Simulation summary

## orthorhombic Y$_{6}$NiAl$_{2}$ (Immm)
PBE results
formation energy: -0.31 eV per atom

## hexagonal BaCdTl (P6$_{3}$/mmc)
r2SCAN results
formation energy: -0.46 eV per atom

## CsFeO2 (Pca21)
r2SCAN+U results
largest site-resolved magnetic moment: 3.67 μB
volume magnetization μ$_{0M}$: 0.00 T
energy of the lowest non-ferromagnetic order relative to the ferromagnetic state: -346 meV per magnetic atom
measured: CsFeO2 (Pbca): ordered moment 3.9 μB (for Fe, neutron powder diffraction)

## Ta7Fe3B8 (P6/mmm)
PBE results
Fermi-level spin polarization magnitude: 7 %

## rhombohedral Lu$_{3}$AlO$_{6}$ (R3)
DD-r2SCANH with spin-orbit coupling results
offset of the lowest direct gap above the band gap computed with DD-r²SCANH: 0.03 eV

## trigonal La$_{2}$CeAs$_{3}$ (P$\bar{3}$m1)
r2SCAN results
formation energy: -1.81 eV per atom

## monoclinic Li$_{5}$Mn$_{6}$N$_{6}$ (C2/m)
r2SCAN results
average volume per atom: 11.1 Å^3/atom

## tetragonal Pb$_{2}$OF$_{2}$ (P4$_{2}$/nmc)
HSE06 results
calculated direct band gap: 4.08 eV

## orthorhombic NaAlF$_{4}$ (Cmcm)
DD-r2SCANH results
calculated E$_{gap}$: 13.67 eV

## cubic Mn$_{2}$CuH$_{4}$ (Fd$\bar{3}$m)
r2SCAN results
net spin moment: 0.78 μB/atom

## orthorhombic Au$_{5}$S$_{2}$Br (Cmme)
r2SCAN+rVV10 results
density: 9.64 g/cm^3
signed distance to the hull of all other phases (positive above): 30 meV per atom
atomisation energy per atom: 3.38 eV per atom

## Fe2ZnGaAl4 (Cmmm)
r2SCAN results
remark: the magnetic order is undecided
net spin moment: 0.00 μB/atom

## tetragonal NiWO$_{4}$ (P$\bar{4}$2$_{1}$m)
r2SCAN+U results
formation energy: -1.90 eV per atom
measured: NiWO4 (P2/c): formation enthalpy -1.947 eV/atom

## monoclinic LaBe$_{2}$H$_{7}$ (P2$_{1}$)
r2SCAN results
density: 2.68 g/cm^3
atomisation energy per atom: 3.09 eV per atom

## orthorhombic LaAuAs (Pnma), without spin polarization
r2SCAN results
formation energy: -1.03 eV per atom

## rhombohedral Ra$_{2}$AcBiO$_{6}$ (R$\bar{3}$)
HSE06 with spin-orbit coupling results
E$_{g}$ (HSE06+SOC): 3.24 eV
valence-band-edge spin splitting calculated with HSE06: 0.000 meV
α$_{R}$ (VBM, HSE06): 0.00 eV Å
conduction-band-edge spin splitting calculated with HSE06: 0.000 meV
HSE06 Rashba coefficient α$_{R}$ at the CBM: 0.00 eV Å
ΔE$_{valley}$ (VBM, HSE06): 0.000 meV